Task: estimate the GGA-PBEsol result for Nb₂TaSiGe (space group Pmc2₁) (4 + 4 superlattice).
Answer: DOS near EF (about ±0.4 eV) 0.549 states/eV per atom

Q: What does r2SCAN meta-GGA give for VTaSi₄ (space group P4/mmm) (1 + 1 superlattice)?
A: The calculated band gap is 0.00 eV.

Task: estimate the PET-MAD-S 1.6 (machine-learned potential) result for Ag₂Y₂SiGe (space group P6̄m2) (1 + 1 superlattice).
Answer: bulk modulus B 83 GPa

Task: estimate the r2SCAN meta-GGA result for Pd₂IrFeLa₂Sb₄ (space group P4mm) (1 + 1 superlattice).
Answer: DOS near EF (about ±0.4 eV) 0.584 states/eV per atom

Q: What does r2SCAN meta-GGA give for Ti4In (space group Immm)?
A: The DOS near EF (about ±0.4 eV) is 1.142 states/eV per atom.

Q: What does r2SCAN meta-GGA give for TiNbC (space group P3m1) (3 + 3 superlattice)?
A: The calculated density is 6.184 g/cm3, the average distance from each atom to its closest neighbor is 2.155 Å, the a is 3.097 Å, the lattice parameter c is 14.82 Å, the mean nearest-neighbour (NN) distance of titanium for a coordination number of 3 is 2.134 Å and the mean nearest-neighbour (NN) distance of niobium for a coordination number of 3 is 2.186 Å.

Task: estimate the MACE-MPA-0 (machine-learned potential) result for ordered InAs₀.₅P₀.₅ (space group P4/nmm) (2 + 2 superlattice).
Answer: ΔHf -0.02 eV per atom

Q: What does GGA-PBEsol give for Y4GePTe2 (space group Cmmm)?
A: The DOS near EF (about ±0.4 eV) is 0.294 states/eV per atom.

Q: What does r2SCAN meta-GGA give for Er2Ir3Ga (space group R-3m)?
A: The volume is 17.5 Å³ per atom.

Task: estimate the rMS-RPBEl result for Pt6SnPb (space group R-3m) (2 + 2 superlattice).
Answer: calculated band gap 0.00 eV

Q: What does optPBE-vdW give for MoNbTaZrS₈ (space group Pm) (2 + 2 superlattice) (remark: doubtful: it includes the strain energy of another functional's geometry)?
A: The ΔHf is -1.19 eV per atom.

Task: estimate the PET-MAD-S 1.6 (machine-learned potential) result for ordered Zr₀.₅Ti₀.₅Te (space group P6̄m2) (1 + 1 superlattice).
Answer: elastic constant C44 84.71 GPa, polycrystalline Poisson's ratio ν (Hill average) 0.244, longitudinal wave velocity of the polycrystalline aggregate 4.843 km/s, transverse sound velocity vt of the polycrystalline aggregate 2.820 km/s and elastic-constant Debye temperature TD 328.1 K

Q: What does GGA-PBEsol give for La2Pd2Ag (space group Cmmm)?
A: The DOS near EF (about ±0.4 eV) is 0.717 states/eV per atom.

Task: estimate the GGA-PBEsol result for CoNiCuAl3 (space group Pmma) (2 + 2 superlattice).
Answer: DOS near EF (about ±0.4 eV) 0.406 states/eV per atom, spin polarization P close to the Fermi level 0.69 % and largest local magnetic moment (spin contribution) 0.148 μB

Task: estimate the HISS result for FeCu₃Se₄ (space group P4̄3m).
Answer: magnetic moment 0.38 Bohr magnetons per atom

Experiment gives Pd2B (Pnnm) a volume of 12.47 Å³/atom (diffraction).
Task: estimate the mBEEF result for Pd2B (space group Pnnm).
Answer: volume 12.5 Å³ per atom

Q: What does r²SCAN+D3(BJ) give for AlTe (space group Fm3̄m)?
A: The DOS near EF (about ±0.4 eV) is 0.401 states/eV per atom.

Q: What does PBE0@PBE give for a sheet of HfSSe (two layers, turned 180°, Se over S) (remark: doubtful)?
A: The valence band maximum below the vacuum level is 6.56 eV.

Q: What does DFT-LDA give for Ag₂Mg₂AsP (space group P4mm) (1 + 1 superlattice) (remark: doubtful: it includes the strain energy of another functional's geometry)?
A: The ΔHf is -0.27 eV per atom.

Task: estimate the r2SCAN meta-GGA result for GaCoFeGe (space group P4/nmm) (1 + 1 superlattice).
Answer: DOS near EF (about ±0.4 eV) 0.469 states/eV per atom

Task: estimate the r2SCAN meta-GGA result for PtIrCaSi₂ (space group P4/nmm).
Answer: DOS near EF (about ±0.4 eV) 0.345 states/eV per atom

Task: estimate the GGA-PBEsol result for Cd₄AuRh (space group P4/mmm).
Answer: bulk modulus B 82 GPa

Q: What does r²SCAN+D3(BJ) give for MoTaO4 (space group P2/m)?
A: The harmonic mean of the directional hole effective masses is 1.303 m_e and the largest local magnetic moment (spin contribution) is 2.449 μB.

Q: What does rev-vdW-DF2 give for MoO₂ (space group R3m)?
A: The photon energy at which the absorption coefficient reaches 10 μm⁻¹ is 1.859 eV, the reflectivity at 589 nm is 35.50 %, the real part of the complex refractive index at 589 nm is 3.793, the imaginary refractive index (589 nm) is 0.742, the real part of the complex refractive index at 193 nm is 3.072 and the imaginary refractive index (193 nm) is 1.650.